Computed values

| Compound | Symmetry | System | Method | Remark | Result | lab value |
|---|---|---|---|---|---|---|
| VCu | Cmmm | - | DFT-r2SCAN | - | V/N 12.3 Å3/atom | - |
| orthorhombic Al2 Hf1 Nd1 | Pbcm, no. 57 | - | DFT-r2SCAN | 4f levels left out | theoretical bandgap energy 0.00 eV | - |
| trigonal Cd2 Sb2 Sr1 | P$\bar{3}$m1, no. 164 | - | r2SCAN+rVV10 | - | modulus of rigidity (G) 21 GPa; E-modulus 55 GPa | - |
| rhombohedral Cr6 Li6 Mg1 Ni1 O14 | R$\bar{3}$, no. 148 | - | r2SCAN+U | - | bulk modulus K 149 GPa | - |
| orthorhombic Co1 O4 Sn1 | Cmcm, no. 63 | - | r2SCAN+U+rVV10 | - | density 5.28 g/cm³; decomposition energy ΔE$_d$ (compound minus competing phases) 311 meV per atom | - |
| orthorhombic F2 Li2 O4 P1 V1 | Pnma, no. 62 | element: Li | r2SCAN+U | - | mean binding energy E$_b$ of the Li atoms 4.33 eV; average potential vs. Li metal for complete Li removal 4.33 V; relative volume increase over the lattice with all lithium extracted 1.7 %; decomposition energy after full lithium extraction (negative if stable) 91 meV per atom; cathode specific energy vs. Li metal 1172 Wh/kg | - |
| tetragonal Fe1 Rb1 Te2 | I$\bar{4}$m2, no. 119 | - | DFT-r2SCAN | - | maximum on-site magnetic moment 3.44 μB; net magnetization 0.00 T; energy change from FM to the most stable non-FM ordering -365 meV per magnetic atom | - |
| tetragonal B4 Co2 Ir2 La1 | P$\bar{4}$, no. 81 | - | DFT-r2SCAN | - | bulk modulus K 217 GPa | - |
| monoclinic Cu5 S4 Se1 | C2/m, no. 12 | - | r2SCAN+rVV10 | - | ΔH$_f$ -0.27 eV per atom | - |
| monoclinic O6 Si1 Zr2 | P2/c, no. 13 | - | DFT-r2SCAN | - | density 4.72 g/cm³; decomposition energy ΔE$_d$ (compound minus competing phases) 46 meV per atom; atomisation energy per atom 7.16 eV per atom | - |
| SrCuO2 | P6/mmm | - | r2SCAN+U | the magnetic order is undecided | energy change from FM to the most stable non-FM ordering -99 meV per magnetic atom | - |
| orthorhombic Ga2 Sn3 Sr1 | Pmc2$_1$, no. 26 | - | DFT-r2SCAN | - | V/N 27.7 Å3/atom | - |
| Cs2NiFeO4 | P2221 | - | r2SCAN+U | - | V/N 18.1 Å3/atom | - |
| rhombohedral Hg3 Se2 | R$\bar{3}$m, no. 166 | - | r2SCAN+rVV10 | - | ΔH$_f$ -0.11 eV per atom | - |
| hexagonal Ga1 Mn3 Sc1 Zr1 | P6$_3$mc, no. 186 | - | DFT-r2SCAN | - | modulus of rigidity (G) 71 GPa; E-modulus 167 GPa | - |
| trigonal Co1 Li2 N1 | P$\bar{3}$m1, no. 164 | - | DFT-r2SCAN | - | bulk modulus K 76 GPa | - |
| monoclinic Mn1 N5 Zr3 | P2/m, no. 10 | - | DFT-r2SCAN | - | magnetic moment 0.00 μB per atom | - |
| Bi4O2(SO4)S3 | Cm | - | r2SCAN+rVV10 | - | density 6.70 g/cm³; decomposition energy ΔE$_d$ (compound minus competing phases) 70 meV per atom; atomisation energy per atom 3.92 eV per atom | - |
| CuBSeS | Cc | - | AFQMC on cohesion (against r2SCAN) | - | AFQMC correction to the cohesive energy -0.01 eV per atom | - |
| rhombohedral Na1 Se2 V1 | R$\bar{3}$m, no. 166 | - | r2SCAN+rVV10 | - | bulk modulus K 55 GPa | - |
| trigonal Pd3 Ti1 Zn2 | P$\bar{3}$m1, no. 164 | - | DFT-r2SCAN | - | V/N 14.5 Å3/atom | - |
| monoclinic B1 Li3 O8 P2 | C2/c, no. 15 | - | DFT-r2SCAN | - | V/N 10.2 Å3/atom | B1 Li3 O8 P2 (P-1): volume 9.97 Å³/atom (293 K, diffraction) |
| monoclinic Ge1 O6 Zr2 | P2/c, no. 13 | - | DFT-r2SCAN | - | theoretical E$_g$^dir 4.44 eV | - |
| monoclinic Mo1 Ni2 S5 | P2/m, no. 10 | - | r2SCAN+rVV10 | - | density 4.62 g/cm³; decomposition energy ΔE$_d$ (compound minus competing phases) 84 meV per atom; atomisation energy per atom 4.50 eV per atom; total DOS at the Fermi energy 0.20 per eV per atom | - |
| trigonal Co1 Pd2 Zr1 | P3m1, no. 156 | - | DFT-r2SCAN | the magnetic order is undecided | magnetic moment 0.00 μB per atom | - |
| monoclinic Al2 Co5 Fe2 Li5 O14 | P2/m, no. 10 | - | r2SCAN+U | - | modulus of rigidity (G) 91 GPa; E-modulus 230 GPa | - |
| orthorhombic Au1 Ga1 S4 Ti1 | Imma, no. 74 | - | r2SCAN+rVV10 | - | maximum on-site magnetic moment 0.58 μB; net magnetization 0.00 T; absolute value of the spin polarization at E$_F$ 0.00 %; energy change from FM to the most stable non-FM ordering -19 meV per magnetic atom | - |
| orthorhombic N1 Ni1 Ti3 | Cmcm, no. 63 | - | DFT-r2SCAN | - | ΔH$_f$ -1.06 eV per atom | - |
| monoclinic Cu2 O7 W2 | C2/m, no. 12 | - | DFT-HSE06 | - | magnetic moment 0.00 μB per atom | - |
| tetragonal Cd1 Hg1 Mn2 | P4/mmm, no. 123 | - | DFT-r2SCAN | - | decomposition energy ΔE$_d$ (compound minus competing phases) 40 meV per atom; total DOS at the Fermi energy 0.30 per eV per atom | - |
| monoclinic rhenium dinitride | P2$_1$/c, no. 14 | - | PBEsol, Reuss's bound at 300 K | - | Reuss-averaged bulk modulus at room temperature (PBEsol) 396.0 GPa | - |
| triclinic K2 Nb3 O11 Ta1 | P1, no. 1 | - | DFT-r2SCAN | - | bulk modulus K 153 GPa | - |